Simulation summary

MACE-MPA-0 (machine-learned potential) gives Hf2Ta3C5 in R-3m a volume of 11.6 Å³ per atom.
PET-OMAD-S (machine-learned potential) predicts that Cd3Zn3C2Te2 in Cmm2 ((001) biaxial strain, ε = +3.6%) has a volume of 20.2 Å³ per atom.
r2SCAN meta-GGA predicts that double perovskite K2AgSbCl6 has a volume of 29.6 Å³ per atom.
DFT (PBEsol) predicts that CuAlO2 in P4mm has a volume of 10.4 Å³ per atom. Experimentally, CuAlO2 (R-3m) has a volume of 10.04 Å³/atom (diffraction).
DFT (PBE) predicts that FeMo in Pm-3m has a volume of 13.6 Å³ per atom.
r2SCAN meta-GGA predicts that ZrTi3O8 in P-4m2 (-1.2% biaxial strain in the (110) plane) has a volume of 12.0 Å³ per atom.
rev-vdW-DF2 gives AlB2P3 in Cmcm a volume of 17.9 Å³ per atom.
PET-OMAD-S (machine-learned potential) gives La2In in P63/mmc a volume of 30.8 Å³ per atom.
DFT (PBEsol) gives MnCo in P-6m2 (+3% uniaxial strain along [0001]) a volume of 10.2 Å³ per atom.
DFT (PBEsol) gives IrNiGeSi in P4mm a volume of 13.2 Å³ per atom.
SevenNet-l3i5 (machine-learned potential) predicts that KLaZr2O6 in Amm2 has a volume of 14.8 Å³ per atom.
WC predicts that Ag2NiSn in F-43m has a volume of 16.5 Å³ per atom.
DFT (PBEsol) gives Co6HfZr2Si6 in C2/m ((001) biaxial strain, ε = +0.8%) a volume of 13.2 Å³ per atom.
MACE-MPA-0+D3(BJ) (machine-learned potential) gives lutetium niobate in P2/c a volume of 11.8 Å³ per atom.
DFT (PBEsol) gives In3Al3N2As4 in P3m1 a volume of 20.8 Å³ per atom.
DFT (PBE) gives PrNi2Cd2Al8 in Cmcm a volume of 17.0 Å³ per atom.